Computed values

[DFT (PBEsol)] FeSb (P63/mmc) (remark: not the ground state): magnetic moment per atom = 0.57 μB per atom
[MACE-MPA-0 (machine-learned potential)] Sn2SrPbO6 (P4/mmm): polycrystalline shear modulus in the Voigt-Reuss-Hill approximation = 81.79 GPa, Hill Young's modulus EH = 205.5 GPa, single-crystal elastic constant C11 = 260.8 GPa, single-crystal elastic constant C12 = 80.31 GPa, single-crystal elastic constant C13 = 80.13 GPa, single-crystal elastic constant C33 = 262.9 GPa
[DFT (PBEsol)] Al3Ga2N2As3 (Cm): density ρ = 4.558 g/cc, nearest-neighbor distance averaged over all atoms = 2.075 Å, lattice parameter along the a axis = 12.23 Å, lattice parameter b = 3.668 Å, length of lattice vector c = 8.959 Å, β (conventional cell) = 120.9 °
[r²SCAN+rVV10] MoWS2Se2 (P-6m2), under biaxial strain of +1.5% in the (0001) plane: volume per atom = 19.8 Å³/atom
[DFT (PBEsol)] SnGe3O8 (Immm), +0.8% uniaxial strain parallel to [010]: CBM effective mass = 0.20 mₑ
[RPBE] Ga2W3Hf3 (R32) (remark: doubtful: it includes the strain energy of another functional's geometry): ΔHf = 0.05 eV/atom
[DFT (r2SCAN)] TaFePb2O6 (P4/mmm), under biaxial strain of +0.8% in the (001) plane (remark: not the ground state): density of states within about 0.2 eV of the Fermi energy = 0.068 states/eV per atom, spin polarization near the Fermi level = -42.16 %, maximum site-projected spin moment = 3.904 μ_B; vs lab value: unstrained TaFePb2O6 (alloy, R3m): ordered moment = 3.08 μB (for Fe, 10 K, neutron powder diffraction)
[DFT (r2SCAN)] Hf3Zr2S10, sheet (remark: doubtful): CBM effective mass = 0.54 mₑ
[DFT (PBEsol)] Ba2LaTaO6 (C2/m): volume per atom = 16.0 Å³/atom
[DFT (LDA)] SnCu2PAs (P4mm) (remark: doubtful): density of states within about 0.2 eV of the Fermi energy = 0.336 states/eV per atom
[PET-OMat-S (machine-learned potential)] SnCo3V3GeSi2 (Pm): frequency of the lowest Γ-point optical mode (negative values denote imaginary frequencies) = 89.22 1/cm
[MACE-MPA-0+D3(BJ) (machine-learned potential)] LuLaO3 (P3m1), under biaxial strain of +3% in the (0001) plane: energy relative to the unstrained structure = 18.02 meV per atom, average in-plane normal stress (+ tensile, − compressive) = 6.427 GPa
[DFT (PBE)] La3Si2N3O4 (Immm): lattice parameter along the a axis = 3.642 Å, lattice parameter b = 3.727 Å, length of lattice vector c = 21.38 Å, density ρ = 6.627 g/cc, nearest-neighbor distance averaged over all atoms = 2.105 Å, smallest first-neighbour distance of silicon = 1.774 Å
[CHGNet 0.3.0 (machine-learned potential)] NaGaSSe, sheet (remark: without LO-TO splitting): maximum zone-center phonon frequency (no LO-TO splitting) = 206 1/cm
[DFT (PBEsol)] Sn2W (P6222): density ρ = 12.16 g/cc, nearest-neighbor distance averaged over all atoms = 2.890 Å, lattice parameter along the a axis = 5.175 Å, length of lattice vector c = 7.442 Å, Sn-site bond length averaged over the 10 nearest neighbours = 2.952 Å
[SevenNet-0 (machine-learned potential)] ZnSiSb2 (P3m1), +3.6% uniaxial strain parallel to [0001]: energy relative to the unstrained structure = 5.974 meV per atom, tension-positive uniaxial stress = 1.857 GPa
[DFT (PBEsol)] cinnabar HgTe, under an applied pressure of 0.5 GPa: calculated lowest direct bandgap = 0.543 eV; vs lab value: HgTe (zincblende, F-43m) at ambient pressure: band gap = 0.0 eV (298 K, zero-gap, direct)
[PET-OMAD-S (machine-learned potential)] In7As6Sb (I-4m2): bulk modulus B0 = 50 GPa
[hybrid DFT (HSE06)] SnZrHfSe6, 2D sheet: calculated energy gap = 0.77 eV
[r²SCAN+rVV10] Zn2SrGe2 (I4/mmm) (remark: doubtful: it includes the strain energy of another functional's geometry): ΔHf = -0.43 eV/atom
[PET-OMat-S (machine-learned potential)] ZnNiGe2 (P-3m1), lattice parameters set to NiZnSn2 values: frequency of the lowest Γ-point optical mode (negative values denote imaginary frequencies) = 31.25 1/cm
[DFT (PBEsol)] LiBO2 (P21/c), -1.5% biaxial strain in the (001) plane, other dimensions held (remark: doubtful): harmonic mean of the directional hole effective masses = 2.061 mₑ
[DFT (PBEsol)] BiCs3SbBr9 (P3m1), [11-20], [1-100] shear strain component = +1.12%: calculated lowest direct bandgap = 2.093 eV
[DFT (PBE)] Ga3InO6 (Cm), under biaxial strain of +3% in the (010) plane: volume per atom = 12.4 Å³/atom
[DFT (LDA)] GaAlN2 (P3m1), +1% uniaxial strain along [11-20]: volume per atom = 10.9 Å³/atom
[DFT (PBE)] CuAg2O2 (R-3m): density ρ = 8.279 g/cc, nearest-neighbor distance averaged over all atoms = 2.219 Å, lattice parameter along the a axis = 3.011 Å, length of lattice vector c = 23.85 Å, Cu-site bond length averaged over the 6 nearest neighbours = 2.043 Å
[MACE-MPA-0 (machine-learned potential)] BiSnNi2 (P-6m2): bulk modulus B0 = 89 GPa
[DFT (PBEsol)] BeAgN (P21/c) (remark: without LO-TO splitting): maximum zone-center phonon frequency (no LO-TO splitting) = 938 1/cm
[rev-vdW-DF2] MoWSe4 (P-6m2), under biaxial strain of +2% in the (0001) plane: harmonic mean of the directional hole effective masses = 0.838 mₑ, energy relative to the unstrained structure = 10.52 meV per atom, average in-plane normal stress (+ tensile, − compressive) = 4.072 GPa
[PET-OMAD-S (machine-learned potential)] δ-Al3Ni2: volume per atom = 13.5 Å³/atom
[r²SCAN+D3(BJ)] demicheleite-(Cl) (BiSCl), under an applied pressure of 1.5 GPa: harmonic mean of the directional hole effective masses = 0.666 mₑ
[DFT (LDA)] GaAuPAs (R3m): density of states within about 0.2 eV of the Fermi energy = 0.381 states/eV per atom, average band velocity magnitude at EF = 6.355 10⁵ m/s